First-principles data

Cr3V9B8 (space group P2/m, no. 10) by GGA-PBE → maximum site-projected spin moment 0.000 μB
Eu2Fe15Al2C3 (space group R-3m) by PBE+U → maximum site-projected spin moment 6.680 μB
V2SrLiF11 (space group I4/m, no. 87) by PBE+U → maximum site-projected spin moment 1.030 μB
NiPbCl4 (space group C2/m, no. 12), -3% biaxial strain in the (100) plane by rev-vdW-DF2 → maximum site-projected spin moment 1.437 μB, energy difference ΔE with respect to the unstrained lattice 10.82 meV atom⁻¹, half-trace of the in-plane stress tensor (compression negative) -2.308 GPa
Cr2O3 (space group R-3c), +2% biaxial strain in the (10-10) plane, other dimensions held by r2SCAN+rVV10 → maximum site-projected spin moment 2.822 μB [experiment: unstrained Cr2O3 (corundum, R-3c): ordered moment 2.76 μB (for Cr)]
MnLi2N2 (space group P-3m1, no. 164) by r²SCAN → maximum site-projected spin moment 2.679 μB
BiFeO3 (space group R3c), spins alternating (0001) planes by LDA+U → maximum site-projected spin moment 4.119 μB [experiment: BiFeO3 (R3c): ordered moment 3.8 μB (for Fe, approximate)]
NiCu2I6O18 (space group P-1, no. 2) by PBE+U → maximum site-projected spin moment 1.790 μB
CuNi3 (space group Pm-3m) by LDA (VWN) → maximum site-projected spin moment 0.446 μB
K2Co3SnF12 (space group R-3m) by PBE+U → maximum site-projected spin moment 2.790 μB
PdFeSb6 (space group C2/m, no. 12) by GGA-PBE → maximum site-projected spin moment 0.000 μB
BiCr2Ca5O10 (space group I4/mmm, no. 139) by PBE+U → maximum site-projected spin moment 2.450 μB
BiMn3Ag2O8 (space group R-3m, no. 166) by PBE+U → maximum site-projected spin moment 3.620 μB
cadmium chromium sulfide thiospinel, -0.5% biaxial strain in the (001) plane by HSE → maximum site-projected spin moment 2.871 μB [experiment: unstrained CdCr2S4 (normal cubic spinel, Fd-3m): ordered moment 3 μB (single crystal, for Cr, 2 K, SQUID magnetometry)]
SrEuO2 (space group P2/m, no. 10) by HSEsol → maximum site-projected spin moment 6.754 μB
MnZrSr2O6 (space group P4/mmm, no. 123) by GGA-PBE (remark: not the ground state) → maximum site-projected spin moment 2.747 μB
Al5NiFe (space group Amm2, no. 38) by GGA-PBE → maximum site-projected spin moment 0.000 μB
AuNi (space group P4/mmm, no. 123), spins ferromagnetic by GGA-PBE → maximum site-projected spin moment 0.339 μB
Mn2La2O7 (space group Fd-3m, no. 227), on the lattice of Y2Mn2O7 by GGA-PBEsol → maximum site-projected spin moment 2.347 μB, VRH Poisson's ratio 0.346, polycrystalline longitudinal sound velocity 7.804 km s⁻¹, transverse acoustic velocity v_T in polycrystalline form 3.790 km s⁻¹, elastic Debye temperature θ_D 572.5 K
KSbCrO4 (space group R-3, no. 148) by r²SCAN → maximum site-projected spin moment 2.870 μB
LiCoVF6 (space group P321) by r²SCAN → maximum site-projected spin moment 2.770 μB
Ni2RbCs2F9 (space group P6_3/mmc, no. 194) by PBE+U → maximum site-projected spin moment 2.290 μB
Ca2CuVF10 (space group P-1) by PBE+U → maximum site-projected spin moment 0.980 μB
copper(II) chloride (CuCl2), two-dimensional (2D) nanosheet by GGA-PBE → maximum site-projected spin moment 0.490 μB